{"compound": "NaK2I3", "space_group": "No. 139", "method": "TM", "V/N [Å3/atom]": 39}
{"compound": "tricopper diphosphide", "space_group": "No. 115", "method": "MACE-MPA-0 (machine-learned potential)", "formation energy from the elements [eV per atom]": 0.1}
{"compound": "K2HfF4BrCl", "space_group": "No. 8", "system": "at 6 GPa", "method": "PBEsol", "lowest Γ-point phonon frequency excluding acoustic modes (imaginary reported as negative) [1/cm]": 54.55, "average high-frequency dielectric constant": 2.848, "long-wavelength refractive index n_∞ averaged over polarisation directions": 1.687}
{"compound": "AgMgRhH6", "space_group": "No. 216", "system": "on the lattice of NaMgRhH6", "method": "r2SCAN", "lowest Γ-point phonon frequency excluding acoustic modes (imaginary reported as negative) [1/cm]": -366.4, "average high-frequency dielectric constant": 5.362, "long-wavelength refractive index n_∞ averaged over polarisation directions": 2.316, "double refraction (n_e − n_o)": 0.000}
{"compound": "Sr2Mg2Ag4Al3In", "space_group": "No. 8", "method": "r2SCAN+D4", "V/N [Å3/atom]": 23}
{"compound": "N2S3O2", "space_group": "C2/c", "method": "rVV10", "remark": "without LO-TO splitting", "highest phonon wavenumber at q = 0 (without LO–TO splitting) [1/cm]": 1125}
{"compound": "Ag2MgSnCl6", "space_group": "No. 146", "method": "HSE06", "V/N [Å3/atom]": 25}
{"compound": "Ba2HfSe4", "space_group": "No. 139", "method": "PBEsol", "bulk modulus B [GPa]": 54}
{"compound": "Ba3SrPt2I2", "space_group": "Pm", "method": "r2SCAN", "V/N [Å3/atom]": 36}
{"compound": "TiSiO4", "space_group": "I41/a", "lab value": "Ti0.5Si0.5O2 (alloy): static permittivity = 23 (sol-gel film calcined at 600 C, 0.5 kHz to 13 MHz, approximate)", "method": "PBEsol", "static relative permittivity": 23}
{"compound": "L10 VIr", "lab value": "volume = 13.79 Å³/atom (diffraction)", "method": "AM05", "V/N [Å3/atom]": 13}
{"compound": "calcium carbodiimide", "space_group": "No. 166", "lab value": "formation enthalpy = -85 kcal/mol, or -0.921 eV/atom (298 K)", "method": "r2SCAN", "formation energy from the elements [eV per atom]": -1.1}
{"compound": "Mg2ZrTi3O10", "space_group": "No. 8", "method": "rigid-ion Morse (force field)", "v_t (polycrystal) [km s⁻¹]": 4.375, "elastic-constant Debye temperature T_D [K]": 632.5}
{"compound": "AlBPSb", "space_group": "No. 156", "system": "-1% biaxial strain in the (0001) plane", "method": "PBEsol", "V/N [Å3/atom]": 19}
{"compound": "Ru5Ni", "space_group": "No. 187", "method": "MACE-MPA-0 (machine-learned potential)", "elastic modulus C44 [GPa]": 143.7, "Poisson's ratio (Voigt–Reuss–Hill average)": 0.261, "polycrystalline longitudinal sound velocity [km s⁻¹]": 6.793, "v_t (polycrystal) [km s⁻¹]": 3.864, "elastic-constant Debye temperature T_D [K]": 537.4}
{"compound": "cubic Laves phase NbCr2", "lab value": "formation enthalpy = -20.9 kJ/mol (cubic, 298 K)", "method": "r2SCAN", "formation energy from the elements [eV per atom]": 0.1}